Calculated properties

With r²SCAN, we obtain for LaKF₄ (P4/mmm) a formation energy of -4.04 eV/atom.

Calculations on MgAt₂ (I4̄2d) with r²SCAN yield a formation energy of -1.22 eV/atom.

With HSE, we obtain for MgZnC₃ (P2/m) (1:1 superlattice) a formation energy of 0.37 eV/atom.

With r²SCAN, we obtain for TaMoC₂ (P6̄m2) (2:2 superlattice) a formation energy of -0.25 eV/atom.

Calculations on Ti₄CrWAl₄ (P4/m) with DFT-LDA (remark: doubtful: it includes the strain energy of another functional's geometry) yield a formation energy of -0.11 eV/atom.

Calculations on La2Ni4InPb (Pmm2) (1 + 1 superlattice) with GGA-PBEsol yield a formation energy of -0.40 eV/atom.

With RPA@r2SCAN, we obtain for α-tantalum hemicarbide a formation energy of -0.70 eV/atom. In the lab, it shows a formation enthalpy of -200 kJ/mol (give or take 0.033, derived from data at 1,740 to 1,900 K, at 298 K, from equilibrium pressures of CO).

Calculations on U₂SOTe₂ (P4̄m2) (1:1 superlattice) with r²SCAN yield a formation energy of -1.74 eV/atom.

With DFT-LDA, we obtain for LaYAu₂O₄ (P3̄m1) (1:1 superlattice) (remark: doubtful: it includes the strain energy of another functional's geometry) a formation energy of -2.36 eV/atom.

With r²SCAN, we obtain for AgInS2 (R3m) a formation energy of -0.48 eV/atom.

With mBEEF, we obtain for HfNi₄Ag (F4̄3m) (remark: doubtful: it includes the strain energy of another functional's geometry) a formation energy of -0.34 eV/atom.

Calculations on Sc₂Pt₂Pd₂ZnCd (P4̄m2) (2:2 superlattice) with vdW-DF-cx (remark: doubtful: it includes the strain energy of another functional's geometry) yield a formation energy of -0.93 eV/atom.

Calculations on tetragonal dimolybdenum boride with PET-OMAD-S (machine-learned potential) yield a formation energy of -0.35 eV/atom. Experiment gives Mo2B (I4/mcm) a formation enthalpy of -106.8 kJ/mol (tetragonal).

With LAK, we obtain for cerium disulfide (Fm3̄m) a formation energy of -2.12 eV/atom. In the lab, CeS2 (phase not stated) shows a formation enthalpy of -153.9 kcal/mol (298 K).

Calculations on HfZrNi₂Cu₂Al₂ (P3m1) (1:1 superlattice) with r²SCAN yield a formation energy of -0.52 eV/atom.

With GGA-PBEsol, we obtain for chalcopyrite zinc silicon arsenide a formation energy of -0.17 eV/atom. Experiment gives it a formation enthalpy of -92.9 kJ/mol.

With AM05, we obtain for SrNiPdGaSi (P4/nmm) (1:1 superlattice) (remark: doubtful: it includes the strain energy of another functional's geometry) a formation energy of -0.66 eV/atom.

Calculations on TaNb₂In (P2/c) (2:2 superlattice) with r²SCAN yield a formation energy of 0.17 eV/atom.

With r²SCAN, we obtain for V10PtRh (Pmmm) (1 + 1 superlattice) a formation energy of -0.30 eV/atom.

With r²SCAN, we obtain for Pt₂Pd₂SiGe (P4/nmm) (2:2 superlattice) a formation energy of -0.56 eV/atom.

Calculations on Ag₂SnAsP (P2/c) (2:2 superlattice) with HSE (remark: doubtful: it includes the strain energy of another functional's geometry) yield a formation energy of 0.14 eV/atom.

Calculations on TaFe₂Pt (P4/mmm) with PET-OMat-S (machine-learned potential) yield a formation energy of -0.32 eV/atom.

Calculations on ZrPdPtSi₂ (I4̄m2) with r²SCAN yield a formation energy of -0.87 eV/atom.

Calculations on YPd2SiP (I4mm) with BLYP (remark: doubtful: it includes the strain energy of another functional's geometry) yield a formation energy of -0.82 eV/atom.

Calculations on MnGaB (C2/m) with r²SCAN yield a formation energy of -0.04 eV/atom.

With PET-OMat-S (machine-learned potential), we obtain for LaCoNi (Imma) a formation energy of -0.20 eV/atom.

Calculations on SrMgSb (I4/mmm) with PBEsol+D3 (remark: doubtful: it includes the strain energy of another functional's geometry) yield a formation energy of -0.84 eV/atom.

Calculations on Fe₃AlSiGe (P4/mmm) (1:1 superlattice) with GGA-PBEsol yield a formation energy of -0.38 eV/atom.

Calculations on LaYNi₂Au (Amm2) (3:3 superlattice) with r²SCAN yield a formation energy of -0.57 eV/atom.

With vdW-DF3-opt1, we obtain for Sr₂Pt₆BC (P4mm) (2:2 superlattice) (remark: doubtful: it includes the strain energy of another functional's geometry) a formation energy of -0.45 eV/atom.

With SCAN, we obtain for Ca₂SiGeO₆ (R3̄m) (2:2 superlattice) a formation energy of -2.81 eV/atom.

Calculations on Y₂Co₄SiGe (C2/m) (2:2 superlattice) with SevenNet-0 (machine-learned potential) yield a formation energy of -0.57 eV/atom.